Simulation summary

Task: estimate the DFT-r2SCAN result for BiPb2TaO6 (Pmm2).
Answer: V/N 16.9 Å3/atom

Q: What does PBE+D3(BJ) give for SnTiS4 (P-3m1)?
A: The V/N is 20.5 Å3/atom.

Q: What does PET-OMat-S (machine-learned potential) give for Cd2OTe (P3m1)?
A: The V/N is 25.5 Å3/atom.

Q: What does DFT-r2SCAN give for ordered PbHf0.5Ti0.5O3 (Amm2)?
A: The V/N is 13.5 Å3/atom.

As measured, SnS (Fm-3m) has a volume of 24.39 Å³/atom (diffraction).
Q: What does DFT-r2SCAN give for rock-salt SnS?
A: The V/N is 24.5 Å3/atom.

Q: What does PET-MAD-S 1.6+D3(BJ) (machine-learned potential) give for ordered In0.5Ga0.5Se0.75Te0.25 (P3m1) (-2.4% equibiaxial strain in (0001))?
A: The V/N is 27.3 Å3/atom.

Q: What does DFT-PBEsol give for CdSc2S4 thiospinel?
A: The V/N is 21.8 Å3/atom.

Q: What does DFT-PBEsol give for Pt5TlSi (P4/mmm)?
A: The V/N is 16.0 Å3/atom.

Task: estimate the PET-MAD-S 1.6+D3(BJ) (machine-learned potential) result for ordered GaP0.5As0.25Sb0.25 (I-4) (+0.8% equibiaxial strain in (110)).
Answer: V/N 22.7 Å3/atom

Q: What does DFT-PBEsol give for CaAl2HfO6 (R32) (under 6 GPa)?
A: The V/N is 9.6 Å3/atom.

When unstrained TiO2 (P42/mnm) is measured, the volume is 10.41 Å³/atom (diffraction).
Q: What does MACE-MPA-0 (machine-learned potential) give for rutile (TiO2) (+3% [110] uniaxial strain)?
A: The V/N is 10.9 Å3/atom.

Q: What does PET-OMAD-S (machine-learned potential) give for YScSi2O7 (C2) (-0.5% equibiaxial strain in (001))?
A: The V/N is 12.1 Å3/atom.

Task: estimate the PW91 result for ReZn (Pm-3m).
Answer: V/N 14.0 Å3/atom

Task: estimate the PET-OMAD-S (machine-learned potential) result for Ruddlesden–Popper Sr3V2O7 (+1% [001] uniaxial strain).
Answer: V/N 12.1 Å3/atom

Q: What does DFT (LDA) give for Sc2Ge2Te5 (P-3m1) (+1.5% equibiaxial strain in (0001))?
A: The V/N is 27.7 Å3/atom.

Q: What does SevenNet-l3i5 (machine-learned potential) give for SrCaFe2O6 (P4/mmm)?
A: The V/N is 11.6 Å3/atom.

Task: estimate the PET-MAD-S 1.6 (machine-learned potential) result for WGe (P213).
Answer: V/N 15.3 Å3/atom

Q: What does DFT-PBE give for V2S5 (Cmmm) (at 1.5 GPa)?
A: The V/N is 21.5 Å3/atom.

Q: What does SevenNet-0 (machine-learned potential) give for ZrVCoSi2 (I-4m2)?
A: The V/N is 14.6 Å3/atom.

Task: estimate the DFT-r2SCAN result for cubic Mg2Ge (under 1.5 GPa).
Answer: V/N 20.8 Å3/atom

Q: What does PBE+D3(BJ) give for AlBP2 (P-3m1) (remark: doubtful: the cell's symmetry or starting geometry may have kept it from a lower structure)?
A: The V/N is 15.0 Å3/atom.

Task: estimate the DFT-PBEsol result for Si5C3Ge2 (R3m) (-1% biaxial strain in the (0001) plane).
Answer: V/N 13.3 Å3/atom

Task: estimate the rigid-ion Morse (force field) result for Mg6ZnO7 (R-3m) (-2.25% equibiaxial strain in (10-10)).
Answer: V/N 9.2 Å3/atom

Q: What does DFT-PBEsol give for Mo4AlC3 (P63/mmc) (+3% [11-20] uniaxial strain)?
A: The V/N is 12.0 Å3/atom.